Simulation summary

CoPbH3 in Cmcm ((010)-plane biaxial strain: -1.2%) was studied in rVV10, where its cell volume per atom equals 11.6 Å3/atom.

MnFe2CoNi8 in P4/mmm (-4.5% axial strain in the [001] direction) was studied in MEAM (force field), where its cell volume per atom equals 11.1 Å3/atom.

Within PET-OMAD-S (machine-learned potential), TiHf2Si6 in C222 is found to have a cell volume per atom of 15.2 Å3/atom.

Measurements on unstrained BaPbO3 (Imma) find a volume of 15.44 Å³/atom (diffraction). orthorhombic barium metaplumbate (+1% axial strain in the [100] direction) was studied in DFT (r2SCAN), where its cell volume per atom equals 15.9 Å3/atom.

Experiment gives AgAl (R-3m) a volume of 17.18 Å³/atom (diffraction). AgAl in P-6m2 was studied in SCAN, where its cell volume per atom equals 16.2 Å3/atom.

Within DFT (PBEsol), stannite copper cadmium tin sulfide in I-42m ((001)-plane biaxial strain: -1.2%) is found to have a cell volume per atom of 20.6 Å3/atom.

Within DFT (PBEsol), CoIrPt2CuAl5 in Pm is found to have a cell volume per atom of 13.2 Å3/atom.

BeZn3S3Se in P3m1 was studied in DFT (PBEsol), where its cell volume per atom equals 18.7 Å3/atom.

Within CHGNet 0.3.0 (machine-learned potential), ordered PbS0.5Te0.5 in P4/nmm (3 GPa) is found to have a cell volume per atom of 29.4 Å3/atom.

Fe3Ni4 in C2/m (-2% biaxial strain in the (100) plane) was studied in PET-OMat-S (machine-learned potential), where its cell volume per atom equals 10.9 Å3/atom.

Within DFT (PBE), Dy2Co2Pb in P4/mbm is found to have a cell volume per atom of 20.5 Å3/atom.

In2NSb in R3m (-0.75% axial strain in the [11-20] direction) was studied in PET-OMat-S (machine-learned potential), where its cell volume per atom equals 24.6 Å3/atom.

Nb4CN2 in I4/mmm ((001)-plane biaxial strain: +0.75%) was studied in PET-OMAD-S (machine-learned potential), where its cell volume per atom equals 12.0 Å3/atom.

When CsCu2I3 (Cmcm) is measured, the volume is 34.94 Å³/atom (diffraction). Within r2SCAN+SOC, CsCu2I3 in Cmcm is found to have a cell volume per atom of 35.8 Å3/atom.

Within DFT (r2SCAN), ScH2F in P4/mmm is found to have a cell volume per atom of 15.1 Å3/atom.

Experiment gives PdSe2 (Pbca) a volume of 21.20 Å³/atom (diffraction). PdSe2 in Pa-3 was studied in PET-OMat-S (machine-learned potential), where its cell volume per atom equals 20.7 Å3/atom.